Calculated properties

compound & symmetry & case & functional & remark & result & experiment \\
\hline
hexagonal ordered HfAs$_{0.5}$P$_{0.5}$ & No. 194 & - & DFT (PBEsol) & - & volume 18.3 Å³/atom & - \\
rhombohedral PdAl$_4$Si & No. 166 & Ga$_{\mathrm{Al}}$ (4-fold site), 1 in 16 & N12 & doubtful & density of states within about 0.4 eV of the Fermi level 0.336 states/eV per atom & - \\
rhombohedral CoPt$_3$Cu$_3$ & No. 160 & - & MACE-MPA-0 (machine-learned potential) & - & bulk modulus 184 GPa & - \\
orthorhombic InGa$_7$AsP$_7$ & No. 25 & close pair & PBEsol+D3 & doubtful: it includes the strain energy of another functional's geometry & interaction energy of the pair (negative for attraction) 0.001 eV & - \\
hexagonal Y$_3$IrNi$_2$Al$_3$ (10$\bar{1}$0) surface & No. 189 & 6.0 Å film & r2SCAN+rVV10 & - & density of states within about 0.2 eV of the Fermi level 0.710 states/eV per atom & - \\
RbCu2I3 & Pnma & (001) surface, 16.6 Å film & SevenNet-l3i5 (machine-learned potential) & - & surface energy 0.04 J/m2 & - \\
monoclinic Sn$_4$Hg$_2$S$_3$Te$_3$ & No. 6 & - & PBE0-1/3 & - & median energy of the optical transitions 3.760 eV & - \\
tetragonal Hf$_2$Si (dihafnium silicide) & No. 140 & Li$_{\mathrm{Hf}}$, 1 in 16 & DFT (PBEsol) & - & density of states within about 0.4 eV of the Fermi level 0.611 states/eV per atom & - \\
MgInAl & P4/nmm & (100) surface, 10.8 Å film & PBEsol+SOC & doubtful: it includes the strain energy of another functional's geometry & surface energy 0.71 J/m2 & - \\
monoclinic BaIn$_3$Bi$_2$ & No. 12 & - & v2-sregTM & - & density of states within about 0.4 eV of the Fermi level 0.409 states/eV per atom & - \\
tetragonal Sr$_2$MgAu$_4$Si$_3$ & No. 115 & neutral Au$_{\mathrm{i}}$, 40-atom cell & DFT (PBEsol) & - & largest shift of a host atom 0.557 Å & - \\
monoclinic In$_2$Al$_5$As$_5$Sb$_2$ & No. 8 & Pb$_{\mathrm{In}}$ (site 2 of 2), 1 in 6 & r2SCAN+rVV10 & doubtful & substitution energy 1.49 eV & - \\
rhombohedral Hf$_4$ZrC$_4$N & No. 160 & Sn$_{\mathrm{Zr}}$, 1 in 4 & r2SCAN meta-GGA & - & density of states within about 0.4 eV of the Fermi level 0.147 states/eV per atom & - \\
monoclinic Ta$_4$NbFe & No. 12 & - & r2SCAN meta-GGA & - & density 14.38 g/cm³; mean distance to the nearest neighbour 2.734 Å; lattice constant a 10.32 Å; lattice constant b 3.235 Å; lattice constant c 6.372 Å; β of the conventional cell 108.7 ° & - \\
tetragonal Cu$_8$Si (100) surface & No. 139 & 3.8 Å film & DFT (PBEsol) & - & surface energy 1.90 J/m2 & - \\
rhombohedral CaSnO$_3$ (calcium stannate) & No. 148 & Ag$_{\mathrm{Sn}}$, 1 in 6 & DFT (PBEsol) & - & calculated widest gap near the Fermi level 1.494 eV; calculated gap between filled and empty levels 0.335 eV & undoped CaSnO3 (R-3): band gap 4.4 eV (powder, optical absorption) \\